Simulation summary

| compound | space group | system | functional | remark | magnetic moment [μB per atom] | observed |
|---|---|---|---|---|---|---|
| SrMn2Bi2 | #164 | - | hybrid DFT (HSE06) | not the ground state | 2.0 | - |
| ReFe2Ni | #123 | at 2.5 GPa | LDA (VWN) | - | 0.4 | - |
| L10 FePt | P4/mmm | +3% uniaxial strain along [100] | r2SCAN-L | - | 1.7 | unstrained FePt (P4/mmm): net moment 1.7 μB/atom |
| MnNiTe4 | #10 | - | BEEF-vdW | - | 0.4 | - |
| Cs2MoOBr5 | #107 | +3% biaxial strain in the (001) plane | N12-SX | - | 0.1 | - |
| CrAg5 | #65 | - | DFT (LDA) | - | 0.7 | - |
| SrMn2NAs | Cmcm | - | r2SCAN50 | - | 0.0 | - |
| BeMn3Se4 | #160 | on the lattice of BeZn3Se4 | DFT (r2SCAN) | - | 1.9 | - |
| Mo2InGaO6 | #6 | - | DFT (LDA) | - | 0.2 | - |
| MgCdHgMnO4 | #8 | on the lattice of MgCdHgZnO4 | DFT (LDA) | - | 0.6 | - |
| Co2AlGe | #123 | on the lattice of Co2AlSi | DFT (r2SCAN) | - | 0.3 | - |
| LiLu2RuO6 | #14 | - | hybrid DFT (HSE06) | - | 0.3 | - |
| MgMnTeO6 | #149 | - | DFT (r2SCAN) | not the ground state | 0.3 | - |
| TiO3 | #182 | on the lattice of IrO3 | MN15-L | - | 0.5 | - |
| CrCo2Al | I4/mmm | - | DFT-PBEsol | - | 0.8 | CrCo2Al (Fm-3m): saturation moment per atom 0.325 μB (approximate value, sample possibly site-disordered) |
| γ′-tetranickel nitride | - | +1.2% biaxial strain in the (001) plane | DFT (r2SCAN) | doubtful: the cells may be in different spin or electronic states, so their differences needn't come from the stated change | 0.4 | - |